Calculated properties

monoclinic Bi2MnMgS4Cl2 (C2/m)
functional: PBEsol+DMFT
remark: not the ground state
largest lasting moment of a d shell in the paramagnet: 4.802 μB
largest instantaneous moment of a d shell: 4.823 μB

tetragonal SnGaPt4 (101) (P4/mmm), film 3.4 angstroms in thickness
functional: r²SCAN
surface energy: 1.31 J/m2

tetragonal FeYGe (100) (I4/mmm), film 4.0 angstroms in thickness
functional: PBEsol
mean distance to the nearest neighbour: 2.439 Å
distance between the film's outermost nuclei: 2.220 Å
shortest distance between two atoms: 2.282 Å

orthorhombic BaCrO4 (barium chromate) (Cmcm), (001) surface plane, film 7.9 angstroms in thickness
functional: r²SCAN
ionization energy: 7.16 eV

Ge3Bi11SeTe21 (P31m)
functional: r2SCAN+rVV10
largest spin moment on one atom: 0.178 μB

rhombohedral CuBa (11-20) (R-3m), film 8.7 angstroms in thickness
functional: r²SCAN
work function: 2.45 eV
lab value: CuBa (P63/mmc): work function = 2.5 eV

Ag2In2SeTe3 (C2)
functional: r2SCANh
calculated band gap: 0.96 eV

tetragonal PtIrLaSi2 (P4/nmm)
functional: PBEsol
density of states within about 0.2 eV of the Fermi level: 0.347 states/eV per atom

Ti2Ag (I4/mmm), Ru substituting for Ag, 1 in 9
functional: r2SCAN+SOC
density of states within about 0.4 eV of the Fermi level: 0.611 states/eV per atom

Sr2ZnTe2F2 (P-4m2), Co substituting for Zn, 1 in 4
functional: DD-r2SCANH
calculated widest gap near the Fermi level: 2.590 eV
calculated gap between filled and empty levels: 2.590 eV
net spin moment of the cell: 3 μB
largest spin moment on one atom: 2.553 μB

trigonal Ir2YO6 (11-20) (P-31m), film 7.8 angstroms in thickness
functional: MS-B86bl
remark: not the ground state
density of states within about 0.2 eV of the Fermi level: 0.322 states/eV per atom
spin polarisation near the Fermi level: -30.03 %

SiN2 (Pa-3), Co substituting for Si, 1 in 16
functional: HSE06
substitution energy: 3.28 eV

monoclinic MnAsSe4 (C2/m)
functional: HSE06
calculated band gap: 0.00 eV

cubic AlRuCa2O6 (Fm-3m)
functional: MACE-MPA-0 (machine-learned potential)
remark: not the ground state
Poisson's ratio (Hill average): 0.302
longitudinal speed of sound in a polycrystal: 7.721 km/s
transverse speed of sound in a polycrystal: 4.115 km/s
elastic Debye temperature: 610.9 K

MgZn2P2 (P-3m1), (11-20) surface, 5.9 Å film
functional: HSE06
ionization energy: 5.31 eV

D022 NbAl3 (I4/mmm), Na substituting for Al (site 2 of 2), 3.7% Na
functional: HSE06
density of states within about 0.4 eV of the Fermi level: 0.236 states/eV per atom